{"compound": "B1 aluminum nitride", "system": "(111)-plane biaxial strain: -0.8%", "method": "PBE+D2", "strain energy [meV per atom]": 2.439, "average in-plane stress (σxx + σyy)/2 (tensile > 0) [GPa]": -5.843}
{"compound": "ordered Sn0.6Si0.4", "space_group": "#160", "method": "MACE-MPA-0 (machine-learned potential)", "C44 [GPa]": 15.87}
{"compound": "CrNiSe2", "space_group": "P-3m1", "method": "r2SCAN meta-GGA", "magnetic moment per atom [μB/atom]": 0.50}
{"compound": "LiIrSc2", "space_group": "#225", "method": "DFT (PBEsol)", "mean atomic volume [A^3/atom]": 16.9}
{"compound": "BaIn2Al2", "space_group": "#44", "method": "PBEsol+SOC", "remark": "doubtful: it includes the strain energy of another functional's geometry", "formation energy [eV atom⁻¹]": -0.30}
{"compound": "Nb4P2O", "space_group": "#187", "method": "optB88-vdW", "mean atomic volume [A^3/atom]": 16.0}
{"compound": "2H-silicon carbide", "system": "starting from the wurtzite structure", "measured": "SiC (phase not stated): formation enthalpy = -65.3 kJ/mol (298 K, marked uncertain)", "method": "r2SCAN meta-GGA", "remark": "doubtful: it includes the strain energy of another functional's geometry", "formation energy [eV atom⁻¹]": -0.36}
{"compound": "manganese(II) telluride", "space_group": "#166", "measured": "MnTe (P63/mmc): volume = 24.89 Å³/atom (diffraction)", "method": "DFT (PBEsol)", "mean atomic volume [A^3/atom]": 22.7}
{"compound": "InAlN2", "space_group": "P3m1", "system": "-2% biaxial strain in the (0001) plane", "method": "DFT (PBE)", "mean atomic volume [A^3/atom]": 12.9}
{"compound": "CdCl2-type nickel(II) chloride", "space_group": "#166", "system": "(0001)-plane biaxial strain: -1%", "method": "vdW-DF-C09", "remark": "without LO-TO splitting", "ω_max(Γ) [cm⁻¹]": 273}
{"compound": "K3NbO8", "space_group": "#121", "system": "(100)-plane biaxial strain: +1.2%", "method": "RPBE", "theoretical smallest valence-to-conduction band gap at the same k-point [eV]": 2.999}
{"compound": "CuIn4AuSn4", "space_group": "#5", "system": "(001)-plane biaxial strain: -0.75%", "method": "PET-OMat-S (machine-learned potential)", "mean atomic volume [A^3/atom]": 24.9}